First-principles data

When a (0001)-cut slab of Cu₂Al₃ (approximately 10 Å thick, with Ir on the outermost Al sites) is calculated with PBEsol, the calculated bandgap is 0.0 eV.
We ran HSE06@PBE on the (11-20) Al₂CTe surface [R3m] (5.5 Å thick film) and found that its calculated bandgap is 0.9 eV.
Experimentally, ZnS (F-43m) has a band gap of 3.54 eV (sphalerite, 298 K). When zinc-blende ZnS [F-43m] is calculated with PBE+D3(BJ), the calculated bandgap is 2.2 eV.
In experiments on bulk BaSe (Fm-3m), the band gap is 3.6 eV. We ran r²SCAN+D3(BJ) on the (001) surface of rock-salt BaSe [Fm-3m] (16.7 Å film) and found that its calculated bandgap is 2.2 eV.
When a 2D form of RhAsI [P3m1] (number of layers: 3) is calculated with PBE, the calculated bandgap is 0.0 eV.
We ran r²SCAN on ordered Sc₀.₅Al₀.₅N [R-3m] and found that its calculated bandgap is 1.2 eV.
In experiments on CuAl (C2/m), the band gap is 0 eV (metallic, no gap). We ran r²SCAN on CuAl [Pm-3m] and found that its calculated bandgap is 0.0 eV.
We ran PBEsol on Hf₂Ti₂NbC₂N₃ [Imm2] and found that its calculated bandgap is 0.0 eV.
We ran r²SCAN on CsAg₃S₂ [C2/m] and found that its calculated bandgap is 0.8 eV.
When ordered In₀.₂₅Ga₀.₅Al₀.₂₅P₀.₅As₀.₅ [Pm] is calculated with GW (G0W0 from PBE), the calculated bandgap is 1.3 eV.
When the (001) Li₄PH surface [I4₁/a] (15.1 Å thick film) is calculated with r²SCAN, the calculated bandgap is 1.7 eV.
Experimentally, bulk ZnAs (Pbca) has a band gap of 0.9 eV (diffuse reflectance). We ran GLLB-SC on the (010) ZnAs surface [Pbca] (3.7 Å thick film) and found that its calculated bandgap is 2.0 eV.
Measurements on AlSb (F-43m) find a band gap of 1.63 eV (300 K, bulk). When AlSb is calculated with GW (G0W0 from PBE), the calculated bandgap is 1.7 eV.
When the (111) LiGa₃ surface [Pm-3m] (9.3 Å thick film) is calculated with vdW-DF-cx, the calculated bandgap is 0.0 eV.
When a (10-10)-cut slab of GaAs (approximately 10 Å thick, with Sb on the outermost As sites) is calculated with HSE06@PBE (remark: doubtful: the step to a band edge, which was taken from another method's bands, may not hold here), the calculated bandgap is 0.8 eV.
In experiments on bulk YTaO4 (P2/c), the band gap is 5.1 eV (powder, absorption edge and luminescence excitation). We ran vdW-DF2 on the (010) surface of M'-YTaO4 [P2/c] (5.4 Å film) and found that its calculated bandgap is 4.7 eV.
When the (110) Mo₂Cr surface [I4/mmm] (4.3 Å thick film) is calculated with r²SCAN (remark: doubtful), the calculated bandgap is 0.0 eV.
When the (100) Ge₂Si surface [C2/m] (18.0-Å-thick slab passivated with hydrogen) is calculated with HSE06@PBE, the calculated bandgap is 1.3 eV.
When NaLiCu₂TiSe₄ [P-42m] is calculated with HSE06, the calculated bandgap is 2.3 eV.
We ran HSE06@PBE on the (010) Al₂GaAs₃ surface [Imm2] (12.2 Å thick film) and found that its calculated bandgap is 1.7 eV.
When bulk LiTaO3 (R3c) is measured, the band gap is 4.8 eV (powder, UV-vis diffuse reflectance). We ran HSE06@PBE on the (11-20) LiNbO3-type LiTaO₃ surface (7.8 Å thick film) and found that its calculated bandgap is 4.9 eV.
When a 2D form of ordered Zr₀.₅Ti₀.₅Te₂ [P2/m] (number of layers: 1) is calculated with r²SCAN, the calculated bandgap is 0.0 eV.
When the (11-20) Al₂NP surface [R3m] (8.6 Å thick film) is calculated with PW91, the calculated bandgap is 0.8 eV.
When the (11-20) ordered LaGa₀.₅Al₀.₅O₃ surface [R-3] (8.1 Å thick film) is calculated with LDA, the calculated bandgap is 3.2 eV.
We ran HSE06@PBE on the (001) ZnWO₄ surface [P2/c] (5.0 Å thick film) and found that its calculated bandgap is 5.7 eV.
When the (11-20) Pb₃SSeTe surface [P3m1] (6.6 Å thick film) is calculated with HSE06, the calculated bandgap is 1.2 eV.
Experiment gives Ag2O (Pn-3m) a band gap of 1.34 eV (powder, UV-Vis diffuse reflectance). When cuprite-type Ag₂O [Pn-3m] is calculated with HSE06@PBE, the calculated bandgap is 1.2 eV.
We ran HSE06 on the (10-11) C₄Si surface [R-3m] (7.1 Å thick film) and found that its calculated bandgap is 0.0 eV.
When a sheet of BiSbSe3 [R3m] (2 layers) is calculated with PBEsol, the calculated bandgap is 0.3 eV.
We ran PBE0@PBE on a 2D form of ordered Al₀.₂₅Ga₀.₇₅Te and found that its calculated bandgap is 2.4 eV.
When the (11-20) CuPt-ordered Ga₀.₅Al₀.₅As surface [R3m] (12.2 Å thick film) is calculated with PBE, the calculated bandgap is 1.0 eV.
We ran revPBE+D3(BJ) on a (110)-cut slab of Ca₂SrPBi (roughly 9 angstroms thick, using the ordered phase's crystallographic axes) and found that its calculated bandgap is 0.3 eV.